DFT results

| Crystal | Space group | Case | measured | Method | Remark | Result |
|---|---|---|---|---|---|---|
| MoO12W3 | P4 | (100) plane strained biaxially by -1% | - | PBEsol | - | theoretical band gap 0.75 eV |
| Se8SnTi3 | P-4 | - | - | BLYP | doubtful: it relaxed to a cell whose proportions differ from the given one's by over 8% | electron effective mass 1.55 m_e |
| MoNbSe4 | P-6m2 | - | - | optB88-vdW | doubtful: it includes the strain energy of another functional's geometry | formation energy -0.77 eV/atom |
| simple cubic tin | - | - | - | PET-OMat-S (machine-learned potential) | - | highest zone-centre vibration of the computed cell 110.2 cm⁻¹ |
| Sn3Th5 | P63/mcm | - | - | PET-OMat-S (machine-learned potential) | - | shear modulus (Hill average) 31.60 GPa; Young's modulus (Hill average) 82.30 GPa; elastic constant C11 122.3 GPa; elastic constant C12 74.22 GPa; elastic constant C13 28.52 GPa; elastic constant C33 123.4 GPa |
| BC2Ti3 | I4/mmm | at a pressure of 16 GPa | - | PET-OMat-S (machine-learned potential) | - | volume 10.0 Å³/atom |
| Ge2PbSeTe2 | P3m1 | - | - | MACE-MPA-0 (machine-learned potential) | - | formation energy -0.24 eV/atom |
| Ba2YNbO6 (BYNO) | Fm-3m | (001) plane strained biaxially by +0.75% | unstrained Ba2YNbO6 (Fm-3m): band gap = 3.8 eV (powder, diffuse reflectance) | PBE | - | theoretical smallest direct gap 2.950 eV |
| Au2Ge2Te5 | P-3m1 | - | - | r²SCAN+rVV10 | - | density of states within about 0.2 eV of the Fermi level 0.385 states/eV per atom |
| HfZrS2Se2 | P3m1 | +2.4% biaxial strain in the (0001) plane, other dimensions held | - | PBE+D3(BJ) | - | mean distance to the nearest neighbour 2.608 Å; shortest distance from Zr to its first shell of neighbours 2.567 Å; longest distance from Zr to its first shell of neighbours 2.708 Å |
| BaS12Sr7Zn4 | Pm | - | - | revTPSS | doubtful: it includes the strain energy of another functional's geometry | formation energy -1.74 eV/atom |
| Cu3O4Zn | Cmmm | - | - | PBEsol | - | density 7.130 g/cm³; mean distance to the nearest neighbour 2.037 Å; lattice constant a 6.026 Å; lattice constant b 8.252 Å; lattice constant c 2.997 Å; mean distance from the Cu site to its 6 nearest neighbours 2.107 Å |
| ZrMoCN | P3m1 | +1.5% uniaxial strain along [0001] | - | PBEsol | - | volume 11.4 Å³/atom |
| GaN3Y2 | P-3m1 | at a pressure of 10 GPa | - | HSE06@PBE | - | theoretical smallest direct gap 2.891 eV |
| cubic perovskite barium zirconate | - | (001) plane strained biaxially by +1.5% | - | RPBE | - | energy relative to the unstrained cell 6.010 meV/atom; mean in-plane stress, positive in tension 4.148 GPa |
| B3InN2P2 | P3m1 | - | - | revTPSS | - | density of states within about 0.2 eV of the Fermi level 0.219 states/eV per atom |
| M'-yttrium tantalate | P2/c | biaxially strained by +2% in the (010) plane, cell otherwise fixed | unstrained YTaO4 (C2/c): optical gap = 5.0 eV (single crystal, absorption edge from Tauc plots of polarized transmittance) | PBEsol | - | theoretical smallest direct gap 4.236 eV |
| SrReO3 | P63mc | - | - | vdW-DF-C09 | - | density of states within about 0.2 eV of the Fermi level 0.437 states/eV per atom |
| Co5NiPd2 | P3m1 | - | - | MACE-MPA-0 (machine-learned potential) | - | lowest optical phonon at the zone centre (negative if imaginary) 43.55 cm⁻¹ |
| AsIn2P | R3m | (0001) plane strained biaxially by +1.2% | - | PBE | - | energy relative to the unstrained cell 2.772 meV/atom; mean in-plane stress, positive in tension 1.308 GPa |
| monoclinic cobalt monogermanide | - | +1.5% [010]/[100] shear strain | - | PBE | - | mean distance to the nearest neighbour 2.390 Å; shortest distance from Co to its first shell of neighbours 2.366 Å; longest distance from Co to its first shell of neighbours 2.731 Å |
| FeMn3Si4 | R3 | uniaxially strained by +2% along [0001] | - | SCAN | - | density of states within about 0.2 eV of the Fermi level 0.347 states/eV per atom; spin polarisation near the Fermi level -63.38 %; largest spin moment on one atom 2.077 μB |
| Ge2HfO8Zr | I-4 | (001) plane strained biaxially by +1.6% | - | PBE | - | electron effective mass 0.79 m_e |
| tetradymite-type Sb2SeTe2 | - | (0001) plane strained biaxially by +2.25% | - | rev-vdW-DF2 | - | lowest optical phonon at the zone centre (negative if imaginary) 46.16 cm⁻¹ |
| Cl2MoP2Re | P-6m2 | at a pressure of 1 GPa | - | PBE+D3(BJ) | - | density of states within about 0.2 eV of the Fermi level 0.835 states/eV per atom |
| O6Pb2SSe | Pm | (010) plane strained biaxially by +1% | - | PBEsol | - | volume 15.2 Å³/atom |
| cubic gallium arsenide | - | (110) plane strained biaxially by -1% | unstrained GaAs (zincblende, F-43m): electron mass = 0.068 m_e (300 K) | PBE+D4 | - | electron effective mass 0.03 m_e |
| AlN2Y | P4/mmm | - | - | MACE-MPA-0 (machine-learned potential) | - | formation energy -1.03 eV/atom |
| NbTaP2 | P-6m2 | -3% uniaxial strain along [1-100] | - | PW91 | - | density of states within about 0.2 eV of the Fermi level 0.163 states/eV per atom; mean Fermi velocity 3.475 10⁵ m/s |
| MoS8TaW2 | P-6m2 | - | - | GFN1-xTB (tight binding) | - | bulk modulus 60 GPa |
| Br3Cl3Cs2Pb2 | P4mm | at a pressure of 1 GPa | - | PET-MAD-S 1.6 (machine-learned potential) | - | volume 37.7 Å³/atom |
| ε-cobalt monosilicide | - | - | highest zone-centre phonon = 420 cm⁻¹ (single crystal, infrared reflectivity) | GFN1-xTB (tight binding) | without LO-TO splitting | highest zone-center phonon 410 cm-1 |